Calculated properties

| formula | symmetry | case | functional | remark | result | expt. |
|---|---|---|---|---|---|---|
| Si3C | P-4m2 | neutral O interstitial, 32-atom cell, Si-rich | DFT (PBE) | - | formation energy -2.36 eV | - |
| ordered Ge₀.₁₂₅Si₀.₈₇₅ | R3, No. 146 | point defect As_Si (site 1 of 3), -1.5% (0001) biaxial strain ({111} of the parent cubic lattice), 1 out of 28 replaced | DFT (PBE) | - | density of states within about 0.4 eV of the Fermi level 0.186 states/eV per atom | - |
| Ga2NAs | Pmn21 | (100) surface, 3.6 Å film | DFT (PBEsol) | - | electron affinity 3.56 eV | - |
| CsI3 | Pnma | - | DFT (PBE) | - | computed widest gap near the Fermi level 1.871 eV; computed gap between filled and empty levels 1.871 eV | band gap = 1.79 eV (single crystal) |
| Ta₈N₅ | P4/mmm, No. 123 | - | WC | doubtful: it includes the strain energy of another functional's geometry | formation energy -0.98 eV/atom | - |
| HfSiC2 | P3m1 | - | PET-OMAD-S (machine-learned potential) | - | volume 13.0 Å³/atom | - |
| Al₃P₂As | P3m1, No. 156 | point defect Ge_As, substitution level 1/4 | PBE+D3(BJ) | doubtful: the moment doesn't fit the electron count, so bands are partly filled on this k-mesh | net spin moment of the cell 0.555 μB; largest spin moment on one atom 0.249 μB | - |
| MnO | R3̄m, No. 166 | neutral point defect Oᵢ, +4.5% biaxial strain in the (0001) plane, 32-atom supercell | HSEsol | - | computed widest gap near the Fermi level 2.342 eV; computed gap between filled and empty levels 2.342 eV; net spin moment of the cell 0.000 μB; largest spin moment on one atom 4.173 μB | undoped MnO (Fm-3m): band gap = 3.7 eV |
| WNbSi₄(100) surface | C2/m, No. 12 | 4.0 Å thin film | DFT (PBEsol) | - | density of states within about 0.2 eV of the Fermi level 0.861 states/eV per atom | - |
| Sn₅Ba | - | (112̄0)-oriented film, around 8 angstroms thick, outermost tin swapped out for gold | DFT (LDA) | - | work function 4.07 eV | - |
| GaN(101̄0) surface | - | 8.3 Å thin film | DFT (LDA) | - | ionization energy 6.05 eV | GaN (P63mc): ionisation energy = 7.5 eV (p-type; sum of electron affinity and band gap) |
| 3R-MoS₂ | R3m, No. 160 | atomically thin sheet, 4 layers thick | PBE+D3(BJ) | - | cleavage energy 0.55 J/m2 | - |
| Fe₂CsAs₂(101) surface | I4/mmm, No. 139 | 10.8 Å thin film | DFT (PBEsol) | - | surface energy 0.91 J/m2 | - |
| KBr | R3̄m, No. 166 | ε_biaxial = -2.4%, strain plane (111) | hybrid DFT (HSE06) | - | computed widest gap near the Fermi level 5.533 eV; computed gap between filled and empty levels 5.533 eV | unstrained KBr (NaCl structure, Fm-3m): band gap = 7.5 eV (approximate value) |
| francisite (BiCu₃Se₂O₈Cl) | - | neutral point defect V_Cu (site 1 of 2), 30 atoms per supercell, pure elements as reference | PET-OMat-S+D3(BJ) (machine-learned potential) | - | formation energy 1.53 eV | - |
| ordered In₀.₅Ga₀.₅P₀.₅As₀.₅(112̄0) surface | P3m1, No. 156 | 4.1 Å thin film | PET-OMAD-S+D3(BJ) (machine-learned potential) | - | surface energy 0.79 J/m2 | - |